Calculated properties

Sr2NbO4 in I4/mmm, no. 139 by r2SCAN -> lattice constant a 4.011 Å, lattice constant c 12.69 Å, density 5.404 g/cm³, mean distance to the nearest neighbour 2.142 Å, shortest distance from Sr to its first shell of neighbours 2.419 Å, longest distance from Sr to its first shell of neighbours 2.419 Å
Ru2Co3Ag in P4/mmm, no. 123 by HSE06 (remark: doubtful: it relaxed to a cell whose proportions differ from the given one's by over 8%) -> transverse speed of sound in a polycrystal 2.531 km/s, elastic Debye temperature 350.4 K
TlNaCdO2 in C2/m, no. 12 by r2SCAN -> mean electron effective mass 0.33 m_e
MgCN2 (magnesium cyanamide) in R-3m, no. 166, under biaxial strain of +2.25% in the (0001) plane by r2SCAN -> volume 11 Å³/atom
CaPdAu in Imma, no. 74 by optB88-vdW -> volume 20 Å³/atom
Ga2S3 (gallium(III) sulfide) in R-3, no. 148 by HSE06 -> calculated smallest direct gap 1.668 eV; vs experimental value: Ga2S3 (Cc): band gap 3.2 eV
HP3-silicon disulfide, +0.75% [110] uniaxial strain by AM05 -> energy relative to the unstrained cell 0.100 meV/atom, uniaxial stress, positive in tension 0.185 GPa
ordered Cd0.6Hg0.4Te in Imm2, no. 44 by PBEsol -> shear modulus (Hill average) 14.08 GPa, Young's modulus (Hill average) 37.96 GPa, Poisson's ratio (Hill average) 0.348, longitudinal speed of sound in a polycrystal 3.008 km/s, transverse speed of sound in a polycrystal 1.454 km/s, elastic Debye temperature 149.7 K
HfSiO4 in I41/amd, +1.5% shear strain between [110] and [001] by PBEsol (remark: without LO-TO splitting) -> highest zone-center phonon frequency 1017 cm-1; vs experimental value: unstrained HfSiO4 (I41/amd): highest zone-centre phonon 1022 cm⁻¹ (powder, Raman spectroscopy)
NaAgCdPbO4 in I-4, no. 82 by SevenNet-l3i5 (machine-learned potential) (remark: without LO-TO splitting) -> highest zone-center phonon frequency 490 cm-1
MoGaB4 in Immm, no. 71 by PBEsol -> phonon-limited resistivity at 300 K 26 μΩ cm
Zn2HfO4 in Imma by BLYP -> formation energy -2.4 eV/atom
Sc4In2AlN7 in R3m, no. 160 by PBEsol -> bulk modulus 208 GPa
AlTaO4 in C2/c by PBEsol -> static dielectric constant 34
HfTi4S4Se6 in P3m1, -1.2% uniaxial strain along [1-100] by HSE06+D3(BJ) -> volume 20 Å³/atom
LiAgGeO3 in P212121 by PBEsol -> volume 12 Å³/atom